Calculated properties

Compound; Space group; System; experiment; Functional; Remark; Computed smallest direct gap [eV]
CdZnTe2; Pmn21; -; -; HSE06@PBE; -; 1.613
zinc indium gallium oxide (Zn₃InGaO₆); R3m; +3% [0001] uniaxial strain; -; DFT-LDA; -; 0.694
LaTaO4; C2/c; -; -; HSE06+D3(BJ); -; 5.872
Mo2S3Se; P3m1; +1% uniaxial strain along [1-100]; -; optB88-vdW; -; 1.270
CsRbSr2I6; P4/mmm; at 1 GPa; -; DFT (PBEsol); -; 3.736
B1 rubidium bromide; -; -; band gap = 7.4 eV (rocksalt); HSE06 hybrid DFT; -; 5.432
Pb3S2Se; P-3m1; -0.75% uniaxial strain along [0001]; -; DFT (PBEsol); doubtful: the gap is so narrow that the bands may be crossed or inverted; 0.171
antimony(III) sulfide (Sb₂S₃); R-3m; (0001) plane strained biaxially by +1.2%; unstrained Sb2S3 (Pnma): smallest direct gap = 1.72 eV (single crystal, direct, optical absorption); HSE06 hybrid DFT; -; 0.526
Sn3GeO8; Cmmm; +2% uniaxial strain along [010], other dimensions held; -; HSE06@PBE; -; 2.507
lanthanum yttrium oxide (LaYO₃); P-3m1; (0001) plane strained biaxially by -0.8%; -; HSE06@PBE; -; 5.732
Al₈P₅As₃; Pm; fixed Ga₈P₅As₃ cell; -; PBE0@PBE; -; 3.099
magnesium germanium nitride (MgGeN₂); R3m; (0001) plane strained biaxially by +0.8%; MgGeN2 (Pna21): band gap = 4.28 eV (film, optical transmittance); r2SCAN meta-GGA; -; 0.526
SnGe2SiO8; C2/m; +1.5% biaxial strain in the (001) plane; -; PBE0@PBE; -; 4.601
intermetallic Ti₄PdPt₃Sn₄; P-43m; fixed Ti₄PdPt₃Ge₄ cell; -; PBE0; -; 1.959
stannic oxide (SnO₂); P6₂22; -; SnO2 (P42/mnm): band gap = 3.47 eV (298 K); PBE+D3; -; 1.914
HfSiC₂; R3m; -; -; GW (G0W0@PBE); -; 1.693